1. L11 silver antimony ditelluride: r2SCAN+rVV10 cell volume per atom 27.9 Å³ per atom; vs experiment: AgSbTe2 (P4/mmm): volume 27.91 Å³/atom (293 K, diffraction)
2. MgNi3B2 (P6_422): r2SCAN cell volume per atom 9.8 Å³ per atom
3. Li2MgMn3O8 (R-3m): r2SCAN cell volume per atom 9.8 Å³ per atom
4. Sr2C6(CO3)I2 (Amm2): r2SCAN+rVV10 cell volume per atom 17.9 Å³ per atom
5. VO(PO4) (oxovanadium(V) phosphate) (P4/nmm): r2SCAN+rVV10 cell volume per atom 11.3 Å³ per atom; vs experiment: VO(PO4) (Pnma): volume 11.87 Å³/atom (diffraction)
6. Cl2·H2O (P2_1): PBE+D3 cell volume per atom 17.8 Å³ per atom
7. ScIrTe (F-43m): PBE cell volume per atom 21.2 Å³ per atom
8. Ti3N4 (trititanium tetranitride) (C2/m): r2SCAN cell volume per atom 10.7 Å³ per atom
9. LaWRu4Ge3 (I4mm): r2SCAN cell volume per atom 16.7 Å³ per atom
10. KFe(OH)F3 (Pnma): r2SCAN cell volume per atom 13.1 Å³ per atom
11. AgIn2Te3I (Cm): r2SCAN+rVV10 cell volume per atom 36.1 Å³ per atom
12. LiCr5S8 (C2/m): r2SCAN cell volume per atom 17.2 Å³ per atom
13. IrBeAl (Fdd2): r2SCAN cell volume per atom 12.0 Å³ per atom
14. Tl2Ba3O5Br (P4/mmm): r2SCAN+rVV10 cell volume per atom 21.6 Å³ per atom
15. Li4Si3O8 (P-4): r2SCAN cell volume per atom 10.2 Å³ per atom
16. NaNi2TeO6 (C2): r2SCAN+rVV10 cell volume per atom 12.6 Å³ per atom
17. Pd2Sn3Sb (R3m): r2SCAN cell volume per atom 23.0 Å³ per atom
18. MgBe4CN2 (R-3m): PBE cell volume per atom 7.4 Å³ per atom
19. Be(BF4)2 (beryllium tetrafluoroborate) (I-42d): r2SCAN cell volume per atom 15.0 Å³ per atom
20. Zr3Co5B2 (P4/mbm): r2SCAN cell volume per atom 12.5 Å³ per atom
21. ZrRhB (P6_3/mmc): r2SCAN cell volume per atom 14.5 Å³ per atom
22. NaSiH3 (silylsodium) (R3m): r2SCAN cell volume per atom 17.8 Å³ per atom
23. K3ZnH5 (I4/mcm): PBE cell volume per atom 17.9 Å³ per atom; vs experiment: volume 17.83 Å³/atom (diffraction)
24. osarsite (OsAsS) (P21/c): r2SCAN cell volume per atom 16.6 Å³ per atom